Calculated properties

RuNaO₂ (P1̄), no spin; r2SCAN+rVV10; V/N: 10.5 Å^3/atom; vs lab value: RuNaO2 (R-3m): volume = 10.84 Å³/atom (diffraction)
Ba3Ir(CN)3 (R-3c); r²SCAN; heat of formation: -0.68 eV/atom
ThCeO₄ (P4/nmm); r²SCAN; V/N: 14.0 Å^3/atom
NiCaO₂ (Fd3̄m); r2SCAN+U; highest magnetic moment on any atom: 1.70 μ_B; μ_0M_s: 0.52 T
Ti₅B₄S₃ (P6̄m2); PBE; shear elastic modulus: 166 GPa; tensile modulus: 385 GPa
TiU₂Be₂N₅ (C2/m); r²SCAN; heat of formation: -1.49 eV/atom
LiCo6Ge6 (P6/mmm); r²SCAN; V/N: 12.6 Å^3/atom; vs lab value: volume = 13.12 Å³/atom (diffraction)
Tl2Pt3Se4 (Cmmm); r2SCAN+rVV10; V/N: 22.8 Å^3/atom
B2 CuY; r²SCAN; shear elastic modulus: 37.3 GPa; tensile modulus: 96 GPa
V₂SCl₃ (C2/c); r2SCAN+U+rVV10; magnetization M: 0.00 μB/atom
CrTiGe (P6̄2m), no spin; PBE; shear elastic modulus: 58 GPa; tensile modulus: 156 GPa
La2Pd2O5 (P42/m); PBE; V/N: 14.3 Å^3/atom; vs lab value: volume = 14.05 Å³/atom (diffraction)
Li₂RbBP₂ (I4/mmm); LAK; heat of formation: -0.61 eV/atom
CsBeAsO4 (F-43m); r²SCAN; magnetization M: 0.00 μB/atom
CoCl₂ (P4₂/nmc); r²SCAN; crystallographic density Dx: 2.93 g/cm3; cohesive energy of the solid: 3.43 eV/atom; vs lab value: CoCl2 (CdCl2 type, R-3m): density = 3.356 g/cm³; CoCl2 (R-3m): cohesive energy = 3.47 eV per atom
MoTiAc₂O₆ (P2₁/c); r2SCAN+U; theoretical bandgap: 1.10 eV
SnP2Se6 (R3); an optimally tuned hybrid (PBE-based); optimally tuned αSR: 28.1 %; position variance ⟨r²⟩ − ⟨r⟩² of the tuning Wannier function: 3.92 Å²
InSBr (P21/m); r²SCAN; r2SCAN electronic dielectric constant: 4.65
Na3In2Bi3 (Cmcm); r2SCAN+rVV10; V/N: 31.2 Å^3/atom
TiAg₃NaS₄ (P4̄3m); r2SCANh; theoretical Eg^dir: 2.77 eV; crystallographic density Dx: 3.96 g/cm3; decomposition energy ΔEd (compound minus competing phases): -18 meV per atom
YLa₃N₄ (P4/mmm); r²SCAN; magnetization M: 0.00 μB/atom
OsNa₂C₂ (P3̄m1); PBE; heat of formation: 0.65 eV/atom
MgO₂ (Pa3̄); GW (G0W0 from HSE06); theoretical bandgap: 8.68 eV; vs lab value: MgO2 (Pa-3): optical gap = 4.41 eV (nanostructure, UV-Vis absorption)
FeLiO₂ (P6̄m2); r2SCAN+U; highest magnetic moment on any atom: 3.84 μ_B; μ_0M_s: 0.00 T; energy of the lowest non-ferromagnetic order relative to the ferromagnetic state: -265 meV per magnetic atom; vs lab value: FeLiO2 (tetragonal, I41/amd): ordered moment = 4.5 μB (for Fe, 77 K)